Calculated properties

Q: What does GLLB-SC give for 3C-silicon carbide ((111)-plane biaxial strain: +1%)?
A: The computed E_gap is 2.4 eV.
When unstrained SiC (F-43m) is measured, the band gap is 2.3 eV.

Task: estimate the HSE06 result for Be1 S2 Te2 Zn3 in Amm2, No. 38.
Answer: computed E_gap 2.0 eV

Q: What does PBEsol give for Au1 Pd1 Rh1 Zr1 in Pmmm, No. 47 (under uniaxial strain of +1.6% in the [010] direction, other dimensions fixed)?
A: The density of states within about 0.2 eV of the Fermi energy is 0.213 states/eV per atom, the average Fermi velocity is 3.461 10⁵ m/s, the strain energy E_s is 3.791 meV/atom and the uniaxial normal stress (compression negative) is 4.641 GPa.

Task: estimate the PET-OMAD-S (machine-learned potential) result for Ni2 Si2 Y1 in I4/mmm, No. 139 ((110)-plane biaxial strain: -1%).
Answer: lowest zone-center optical phonon frequency (negative if imaginary) 126.2 cm-1

Q: What does PET-MAD-S 1.6 (machine-learned potential) give for Cs3 F4 Tl1 in R3m, No. 160 ((0001)-plane biaxial strain: -1%)?
A: The strain energy E_s is 0.560 meV/atom and the average in-plane stress (tensile positive) is -0.339 GPa.

Q: What does PBEsol+D3(BJ) give for Al1 Li2 Se4 Tl1 in I-4, No. 82 (-3% equibiaxial strain in (001), other strain components zero)?
A: The strain energy E_s is 11.52 meV/atom and the average in-plane stress (tensile positive) is -2.760 GPa.

Task: estimate the BEEF-vdW result for Ga3 Ir3 Li1 Mg2 Ni3 in Imm2, No. 44.
Answer: volume per atom 14 Å3/atom

Q: What does HSE06+D3(BJ) give for Br5 H2 Sc1 in P1, No. 1?
A: The average electron effective mass is 1.52 m_0.

Task: estimate the MACE-MPA-0 (machine-learned potential) result for N3 Ti1 W1 Zr1 in P-6, No. 174.
Answer: volume per atom 10 Å3/atom

Task: estimate the r2SCAN result for Al1 Ga1 S1 Se1 in Pm, No. 6 (remark: doubtful: it includes the strain energy of another functional's geometry).
Answer: formation energy from the elements -0.8 eV/atom

Task: estimate the PBEsol result for Au2 Cu1 Fr1 S2 in C2/m, No. 12.
Answer: bulk modulus B 14 GPa

Task: estimate the optPBE-vdW result for Sb2S2Se in R-3m (remark: without LO-TO splitting).
Answer: highest-frequency Γ mode without LO–TO splitting 265 cm-1

Q: What does r2SCAN give for Hf3FeRh2 in P4/mmm (remark: doubtful)?
A: The net spin moment is 0.2 μ_B/atom.

Q: What does LDA give for rock-salt ZrN in Fm-3m (+1.5% uniaxial strain along [111])?
A: The density of states within about 0.2 eV of the Fermi energy is 0.315 states/eV per atom, the average Fermi velocity is 10.47 10⁵ m/s, the strain energy E_s is 2.692 meV/atom and the uniaxial normal stress (compression negative) is 5.043 GPa.

Task: estimate the N12 result for Al1 Ge1 Ni1 in F-43m, No. 216 (pressurized to 16 GPa) (remark: without LO-TO splitting).
Answer: highest-frequency Γ mode without LO–TO splitting 352 cm-1

Task: estimate the r2SCAN+rVV10 result for Cl2 Mn1 O2 Pb2 in I4/mmm, No. 139.
Answer: density of states within about 0.2 eV of the Fermi energy 0.086 states/eV per atom, spin polarisation of the electronic states near the Fermi level 26.63 % and largest local spin magnetic moment μ_spin 4.166 μB